trigonal W2Mo2S5Se3 (P3m1, trigonal) (+3.6% biaxial strain in the (0001) plane, other dimensions held) was studied in PET-MAD-S 1.6+D3(BJ) (machine-learned potential) (remark: without LO-TO splitting), where its highest zone-center phonon frequency equals 413 cm⁻¹.

cubic IrCo3 (Pm-3m, cubic) was studied in r2SCAN (remark: doubtful), where its volume equals 12.1 Å³ per atom.

cubic Ce3Ga (Pm-3m, cubic) was studied in PBE, where its density of states within about 0.2 eV of the Fermi level equals 2.958 states/eV per atom and its mean Fermi velocity equals 1.196 10⁵ m/s.

WMo3Se8 (Pmm2) (-1.2% biaxial strain in the (010) plane) was studied in rev-vdW-DF2, where its volume equals 20.2 Å³ per atom.

Within PBE, PbSnCl4 (R-3m) (-3.6% biaxial strain in the (11-20) plane) is found to have a lattice constant c of 23.42 Å, a density of 4.640 g/cm³, a mean distance to the nearest neighbour of 2.937 Å, a shortest distance from Sn to its first shell of neighbours of 2.926 Å, a longest distance from Sn to its first shell of neighbours of 3.063 Å and a strain normal to the (11-20) plane of 4.265 %.

SiO2 (Pnma) was studied in MACE-MPA-0 (machine-learned potential), where its energy relative to the anatase structure equals -71.05 meV/atom.

rhombohedral Zr3Si3N8 (R3, rhombohedral) was studied in PBE, where its volume equals 12.0 Å³ per atom.

Within rev-vdW-DF2, rhombohedral HfMoCN (R3m, rhombohedral) is found to have a theoretical band gap of 0.00 eV.

Within PBE, orthorhombic ZrHf7Si8 (Pmmm, orthorhombic) is found to have a density of states within about 0.4 eV of the Fermi level of 0.515 states/eV per atom.

Within r2SCAN, CoPtAl2 (Pmc21) is found to have a density of states within about 0.2 eV of the Fermi level of 0.543 states/eV per atom.

Within HSE06, cristobalite-type BPO4 is found to have a theoretical smallest direct gap of 9.685 eV.

orthorhombic TiSi2O6 (C222, orthorhombic) (-1% biaxial strain in the (001) plane) was studied in r2SCAN, where its theoretical band gap equals 4.53 eV.

An atomically thin sheet of W2S3Se (+1% uniaxial strain along a shortest lattice vector) was studied in PBE (remark: doubtful), where its ionization potential equals 5.36 eV.

tetragonal HfZr3O8 (P4/mmm, tetragonal) was studied in PBE, where its theoretical band gap equals 3.53 eV.

tetragonal V4Au5 (I4/mmm, tetragonal) was studied in PET-MAD-S 1.6 (machine-learned potential), where its formation energy equals 0.04 eV per atom.

CsCl-type LuIr (-0.5% biaxial strain in the (001) plane) was studied in PET-OMat-S (machine-learned potential), where its energy relative to the unstrained cell equals 0.416 meV/atom and its mean in-plane stress, positive in tension equals -0.746 GPa.

Within PBE+D3(BJ), an atomically thin sheet of CaPb3I8 (+0.75% biaxial strain in its plane) is found to have an ionization potential of 6.51 eV.

Within EAM (force field), body-centered cubic Ni is found to have a volume of 11.0 Å³ per atom. Measurements on Ni (Fm-3m) find a volume of 10.94 Å³/atom (diffraction).

Within PBE, hexagonal InH3O3 (P63/m, hexagonal) is found to have a volume of 9.7 Å³ per atom.

A-type Sc2O3 was studied in r2SCAN, where its theoretical smallest direct gap equals 4.485 eV. In the lab, Sc2O3 (Ia-3) shows a band gap of 6.3 eV.

Zr2Nb3N5 (R-3m) was studied in r2SCAN, where its formation energy equals -1.44 eV per atom.

monoclinic InGaSb2 (Cm, monoclinic) was studied in LDA, where its volume equals 30.7 Å³ per atom.

Ba3MgVO6 (C2/c) was studied in PBE+U, where its volume equals 15.6 Å³ per atom.

Within TPSS, CaPbSn2O6 (P4/mmm) (remark: doubtful: it includes the strain energy of another functional's geometry) is found to have a formation energy of -1.86 eV per atom.

Within PBEsol, rhombohedral Hg2Mg3S4Se (R3m, rhombohedral) (+1% biaxial strain in the (0001) plane) is found to have a lattice constant a of 4.157 Å, a lattice constant c of 49.35 Å, a density of 4.595 g/cm³, a mean distance to the nearest neighbour of 2.500 Å, a shortest distance from Hg to its first shell of neighbours of 2.541 Å and a longest distance from Hg to its first shell of neighbours of 2.611 Å.

cubic Co2Si (Fm-3m, cubic) was studied in PET-OMat-S (machine-learned potential), where its volume equals 12.2 Å³ per atom. Measurements on Co2Si (Pnma) find a volume of 10.89 Å³/atom (diffraction).

Within PBE, chalcopyrite MgSiSb2 is found to have a density of 3.963 g/cm³, a mean distance to the nearest neighbour of 2.672 Å, a lattice constant a of 6.438 Å, a lattice constant c of 11.97 Å and a shortest distance from Mg to another atom of 2.840 Å.

Within r2SCAN, Hg5SSe3Te (Imm2) is found to have a formation energy of -0.23 eV per atom.

A sheet of W3Se5S (+0.5% biaxial strain in its plane) was studied in PBE (remark: doubtful), where its ionization potential equals 5.11 eV.

AlGaO3 (R32) was studied in HSE06@PBE, where its theoretical band gap equals 5.85 eV. When AlGaO3 (alloy, R-3c) is measured, the band gap is 6.45 eV (film, XPS energy-loss onset).

rhombohedral Na2Hf3Cl8 (R3m, rhombohedral) (+1.5% biaxial strain in the (11-20) plane) was studied in PBEsol, where its theoretical band gap equals 0.26 eV.

monoclinic Ge2CO6 (C2, monoclinic) (+1.6% biaxial strain in the (001) plane) was studied in HSE06@PBE, where its theoretical band gap equals 5.64 eV.